monoclinic Ca5 O10 V2 (space group P2_1/c) was studied in r2SCAN+U, where its K0 equals 68 GPa.
Within r2SCAN+rVV10, tetragonal Bi3 Sn3 W23 (space group P4mm) is found to have a calculated density of 15.94 g/cm^3, an energy above the lowest-energy combination of other phases of 56 meV/atom, a cohesive energy of the solid of 7.23 eV/atom and a DOS at EF of 0.40 per eV per atom.
Within HSE06+D3, tetragonal Po1 Se1 Te2 Zn4 (space group I-4) is found to have a formation energy per atom of -0.52 eV/atom.
Within r2SCAN, the (010) surface plane of orthorhombic Ba3 O10 Ru1 Sn2 Sr1 (space group Cmmm) is found to have a molecular H2O adsorption energy (DFT, r2SCAN) of -1.03 eV.
Within r2SCAN+rVV10, orthorhombic Al1 Na1 Ni2 Rb1 Rh2 Si3 (space group Pmm2) is found to have a theoretical bandgap energy of 0.00 eV.
monoclinic Ge1 O6 Zr2 (space group C2/c) was studied in HSE06, where its theoretical lowest direct bandgap equals 5.66 eV.
orthorhombic calcium yttrium aluminate (space group Pnma) (site: Ca) was studied in an estimate of Ce³⁺'s light (PBEsol ΔSCF and a learned potential's force constants), where its estimated Ce³⁺ Stokes shift equals 0.38 eV and its estimated PL linewidth of each Ce(III) doublet component at T = 300 K equals 257 meV.
Within r2SCAN, orthorhombic Co1 Mg1 O4 Sn1 (space group Imma) is found to have a formation energy per atom of -1.96 eV/atom.
Within r2SCAN, Tl4Zr2Si3O12 (space group R-3c) is found to have a cell volume per atom of 14.6 Å^3/atom.
LiLa3Mg2Ag3As6 (space group P31m) was studied in PBEsol, where its theoretical bandgap energy equals 0.00 eV.
Tl2Ti2O5 (space group C2/m) was studied in r2SCAN, where its shear modulus G equals 23 GPa and its Young modulus equals 63 GPa.
Within PBEsol, tetragonal Ir1 La1 Ru1 Si2 (space group I-4m2) is found to have an average formation energy E_f for a vacancy set of 2.74 eV.
CuTiS2 (space group R3m) was studied in optB86b-vdW, where its magnetic moment equals 0.00 μB per atom.
The (10-14) surface of KScO2 (space group R-3m) was studied in r2SCAN+rVV10, where its ionization potential (semilocal DFT) equals 4.36 eV and its electron affinity at the semilocal level equals 0.20 eV.
Within HSE06, AlSi2S (space group P-3m1) is found to have a theoretical bandgap energy of 1.27 eV.
Within r2SCAN, orthorhombic Ca1 Fe2 O5 Sr1 (space group P2_12_12_1) is found to have a formation energy per atom of -2.40 eV/atom.